| crystal | space group | case | expt. | method | remark | result |
|---|---|---|---|---|---|---|
| Co5Pd | P-3m1 | at 15 GPa | - | WC | - | computed bandgap energy 0.00 eV |
| Zn3SSe2 | P3m1, #156 | - | - | Stillinger-Weber (force field) | - | atomic volume 21.9 Å³ per atom |
| HfTi4NbN6 | P4/mmm, #123 | - | - | HISS | - | computed bandgap energy 0.00 eV |
| HgZn4SSe4 | R3m, #160 | +0.5% (10-10) biaxial strain | - | CAM-B3LYP | - | atomic volume 23.9 Å³ per atom |
| SrCa5S6 | C2/m, #12 | - | - | HSE06 | - | computed minimum direct band gap 4.052 eV; hole effective mass (harmonic mean over directions) 0.502 m0 |
| IO2F | Cc, #9 | ε_biax = +3% in the (010) plane, all other strains zero | - | HSE06+D3(BJ) | doubtful: it relaxed to a cell whose proportions differ from the given one's by over 8% | min. optical phonon freq. at Γ (imag. as negative) 76.83 1/cm |
| KYIn2I3Cl3 | P1 | - | - | BEEF-vdW | - | computed bandgap energy 3.23 eV |
| RbNa2TaSe4 | I-42m, #121 | pressurized to 2 GPa | - | r2SCAN | - | low-frequency dielectric constant 7.9 |
| AlSe | R3m, #160 | - | - | r2SCAN+D3(BJ) | - | cell parameter a 3.739 Å; length of lattice vector c 24.63 Å; density ρ 3.540 g/cc; average nearest-neighbor distance 2.442 Å; shortest Al nearest-neighbor distance 2.442 Å |
| rock-salt BaO | Fm-3m | - | refractive index 1.98 (at 589 nm, made by fusion) | HSE06+BSE | - | BSE refractive index at 589 nm 2.133 |
| Sc2GaN3 | I4/mmm, #139 | ε_biax = +2% in the (001) plane, all other strains zero | - | HSE06 | - | computed minimum direct band gap 1.636 eV; strain-induced change in total energy 12.28 meV/atom; ⟨σ∥⟩ (tension positive) 8.643 GPa |
| Al8AsN7 | F-43m | - | - | SCAN+rVV10 | - | computed bandgap energy 0.26 eV |
| 27R-SiC | R3m, #160 | - | volume 10.34 Å³/atom (27-layer polytype, diffraction) | GFN1-xTB (tight binding) | - | atomic volume 11.3 Å³ per atom |
| Sc2GeTe4 | C2/m, #12 | - | - | LDA | - | atomic volume 27.7 Å³ per atom |
| Ti2PdSb3 | P-4m2, #115 | - | - | vdW-DF3-opt2 | - | electronic DOS in a window of about ±0.2 eV centered on the Fermi energy 0.732 states/eV per atom |
| α-Sn | - | pressurized to 2 GPa | - | PBEsol | - | electronic DOS in a window of about ±0.2 eV centered on the Fermi energy 0.050 states/eV per atom |